First-principles data

With r2SCAN, we obtain for AgPdF3 (space group R-3c) a calculated density of 6.49 g/cc and a cohesive energy per atom of 3.24 eV atom⁻¹. With r2SCAN, we obtain for LuCoRuSn (space group F-43m) (no spin) a calculated density of 11.53 g/cc, a cohesive energy per atom of 4.97 eV atom⁻¹ and a N(E_F) of 0.13 per eV per atom. With r²SCAN+rVV10, we obtain for KOH·4H2O (space group I41md) (no spin) a formation enthalpy of -1.16 eV atom⁻¹. With r2SCAN, we obtain for GdPd6Pt2Bi (space group Amm2) a computed band-gap energy of 0.00 eV. With r²SCAN+U, we obtain for Rb2CoO3 (space group Cmcm) a calculated density of 3.87 g/cc and an E_compound − E_competing phases of 26 meV atom⁻¹. Calculations on Na2BaW2O8 (space group P-3) with r2SCAN yield a net magnetic moment μ of 0.00 Bohr magnetons per atom. With r2SCAN, we obtain for GaAsO4 (space group C2221) a formation enthalpy of -1.61 eV atom⁻¹. Measurements on GaAsO4 (P3121) find a formation enthalpy of -240.6 kcal/mol (298 K). Calculations on KNaB2O4 (space group P21/m) with HSE06 yield a volume per atom of 13.9 Å3/atom. With r2SCAN, we obtain for ZrTi2Si6 (space group Cmcm) a calculated density of 4.35 g/cc, an E_compound − E_competing phases of 16 meV atom⁻¹, a cohesive energy per atom of 5.35 eV atom⁻¹ and a N(E_F) of 0.20 per eV per atom. With PBE, we obtain for ArC6 (space group Im-3m) a bulk modulus of 298 GPa. With r2SCAN, we obtain for Rb2BeCo2S4 (space group P42/nnm) a volume per atom of 22.2 Å3/atom. With r2SCAN, we obtain for defect chalcopyrite HgAl2S4 a volume per atom of 22.8 Å3/atom. In experiments on HgAl2S4 (I-4), the volume is 22.07 Å³/atom (diffraction). Calculations on GdMgTl2 (space group P4/mmm) with r2SCAN yield a highest magnetic moment on any atom of 7.30 μB, a magnetization of 0.00 T, a magnitude of the spin polarisation P at the Fermi energy of 0.0 % and an energy of the lowest non-ferromagnetic order relative to the ferromagnetic state of -49 meV per magnetic atom. Calculations on Na6Cu9(PO4)8 (space group P-1) with r2SCAN yield an energy per unit mass of cathode active material vs. Na of 509 Wh/kg. Calculations on beta-TiFeH (space group Pmma) with r2SCAN yield a highest magnetic moment on any atom of 1.61 μB, a magnetization of 0.39 T, a magnitude of the spin polarisation P at the Fermi energy of 29 % and an energy of the lowest non-ferromagnetic order relative to the ferromagnetic state of 51 meV per magnetic atom. With r2SCAN, we obtain for Mn2GeO5 (space group C2/c) a volume per atom of 11.9 Å3/atom.